Computed values

| compound | space group | theory | calculated energy gap [eV] | experiment |
|---|---|---|---|---|
| AuScS2 | R-3m | an optimally tuned hybrid with spin-orbit coupling | 2.53 | - |
| K₂HgTe₂ | I4/mmm, no. 139 | DD-r²SCANH with spin-orbit coupling | 2.80 | - |
| ScGeS₃ | R3̄, no. 148 | HSE06 hybrid DFT | 1.99 | - |
| NZP-type KZr₂(AsO₄)₃ | - | r²SCAN+rVV10 | 5.03 | - |
| BaPdF₄ | I4/mcm, no. 140 | HSE06 hybrid DFT | 3.78 | - |
| Th₃Al₂C₄ | P2/m, no. 10 | r2SCAN meta-GGA | 0.00 | - |
| ZnSc2S4 | Fd-3m | HSE06 hybrid DFT | 1.59 | band gap = 2.1 eV (powder, 300 K, optical) |
| ScAcO₃ | Imma, no. 74 | HSE06 hybrid DFT | 5.72 | - |
| RbBH4 | P42/nmc | r2SCAN meta-GGA | 6.45 | - |
| CsCd4As3 | P4/mmm | r2SCAN meta-GGA | 0.60 | - |
| Hg₂WO₄ | C2/c, no. 15 | HSE06 hybrid DFT | 2.79 | - |
| GaO | Pnnm | HSE06 hybrid DFT | 2.89 | - |